Task: estimate the PBE result for BaHgGeSe4 in Ama2.
Answer: a-axis lattice constant 11.54 Å, lattice constant b 11.26 Å and c 6.801 Å
Experiment gives it a = 11.255, b = 11.033, c = 6.685 Å (153 K, X-ray diffraction, on the paper's own axes).